Simulation summary

Q: What does PBEsol+SOC give for triuranium octoxide (U3O8) in Cmmm (Cmmm symmetry prior to relaxation) (remark: doubtful)?
A: The computed band gap E_g is 0.0 eV.
Measurements on U3O8 (Amm2) find a band gap of 1.89 eV (film, UV-vis spectroscopy).

Task: estimate the PBEsol result for Na2YAsO4 in P2/m.
Answer: computed band gap E_g 1.4 eV

Task: estimate the HSE06+D3 result for ZrS2I2 in P-1 (+1.5% biaxial strain in the (001) plane, other dimensions held).
Answer: computed band gap E_g 2.2 eV

Task: estimate the DD-RSH-CAM result for PtHgF6 in R-3 ([0001] axis strained uniaxially by +0.8%).
Answer: computed band gap E_g 6.1 eV

Q: What does r2SCAN give for MgZrRhIn in F-43m?
A: The computed band gap E_g is 0.6 eV.

Q: What does HSEsol give for selenium (Se) in C2/c?
A: The computed band gap E_g is 1.2 eV.
In the lab, Se (P3121) shows a band gap of 1.8 eV (0 K).

Q: What does HSE06 give for Cd2Zn4S5Se in P3m1?
A: The computed band gap E_g is 1.7 eV.

Q: What does PBEsol give for GeCu2O4 in C2/c (remark: doubtful: it relaxed to a cell whose proportions differ from the given one's by over 8%)?
A: The computed band gap E_g is 0.0 eV.

Q: What does HSE06@PBE give for MgZnMo2O8 in P2?
A: The computed band gap E_g is 4.2 eV.

Task: estimate the r2SCAN result for Mg3CdIr4Rh4Al4 in P-43m.
Answer: computed band gap E_g 0.0 eV

Task: estimate the r2SCAN result for Cr2TiTe2Se2 in Cm (uniaxial [100] strain of -1.5%, laterally clamped).
Answer: computed band gap E_g 0.0 eV

Q: What does optB86b-vdW give for Al2PAs in I-42d?
A: The computed band gap E_g is 1.5 eV.